Calculated properties

1. Sc5BiTe4 (C2/m), Se substituting for Te (site 1 of 2), 1 in 12: TM DOS within ~0.4 eV of E$_F$ 0.640 states/eV per atom
2. Mg$_2$HgZn$_2$Se$_5$ (Cm, #8), neutral interstitial O atom (O$_\text{i}$), supercell size: 30 atoms, reference: pure elements: r2SCAN+D4 E$_{form}$ -0.54 eV
3. LaPd$_2$Sn$_2$ (C2/m, #12): DFT-r2SCAN volume per atom 23.1 A^3/atom
4. Ti$_2$ZnN MAX phase, Mo incorporated on the Ti sublattice (Mo$_\text{Ti}$), on 1 of 16 sublattice sites: BEEF-vdW DOS within ~0.4 eV of E$_F$ 0.556 states/eV per atom
5. AgCuAl$_2$S$_4$ (I-42m, #121), (1 0 0) facet, film thickness 13.3 Å: DFT-r2SCAN theoretical direct band gap 1.101 eV
6. ordered Sn$_{0.25}$Si$_{0.75}$ (Pmmn, #59), neutral Sn-site vacancy (V$_\text{Sn}$), 32-atom supercell: DFT-r2SCAN average outward displacement of the defect's nearest neighbors -0.281 Å, maximum atomic displacement in the host lattice 0.610 Å
7. Ti$_7$PtAg$_4$ (C2/m, #12): PET-OMat-S (machine-learned potential) modulus of rigidity (Hill average) 32.08 GPa, isotropic Young's modulus in the Voigt–Reuss–Hill (VRH) scheme 87.62 GPa, frequency of the highest optical mode at Γ in the computed cell 240.4 cm^-1, VRH Poisson's ratio 0.365, longitudinal wave speed c$_L$ in a polycrystal 4.382 km/s, polycrystalline transverse sound velocity 2.017 km/s
8. Sc$_4$PdNi$_2$Ag (R-3m, #166), neutral Ni-site vacancy (V$_\text{Ni}$), 32-atom supercell: DFT-PBEsol DOS within ~0.4 eV of E$_F$ 0.789 states/eV per atom
9. ScCoP (Pnma, #62): MACE-MPA-0 (machine-learned potential) volume per atom 13.5 A^3/atom
10. MgZn$_2$S$_2$Se (Imm2, #44): vdW-DF2 (remark: doubtful: it includes the strain energy of another functional's geometry) formation energy from the elements -1.11 eV/atom
11. SnGe3STeSe2 (Pm): SevenNet-l3i5 (machine-learned potential) volume per atom 25.9 A^3/atom
12. NbSi2C3 (Imm2): PET-OMat-S (machine-learned potential) volume per atom 11.7 A^3/atom
13. Sc$_5$Bi$_4$Se (I4/mmm, #139), (1 1 0) facet, film thickness 11.7 Å: vdW-DF2 vacuum work function 3.90 eV
14. Ta$_2$Ru$_5$Rh (Amm2, #38): SOGGA DOS within ~0.4 eV of E$_F$ 1.068 states/eV per atom, energy of mixing ΔE$_{mix}$ (reference states: TaRh$_3$ and TaRu$_3$, both in space group P63/mmc) -0.550 meV per atom
15. Co$_3$PdFe (Cmcm, #63): BEEF-vdW DOS within ~0.4 eV of E$_F$ 0.950 states/eV per atom, spin polarisation in the vicinity of the Fermi level -62.50 %, maximum spin magnetic moment on a single atom 2.755 μ_B
16. α-TeO2 (P41212), Ir substituting for Te, 12.5% Ir: DFT-PBEsol (remark: doubtful) theoretical largest energy gap near the Fermi level 1.278 eV, theoretical HOMO-LUMO energy gap ΔE$_{HL}$ 0.000 eV; vs experimental value: undoped TeO2 (P41212): band gap = 3.58 eV (powder, 295 K, diffuse reflectance)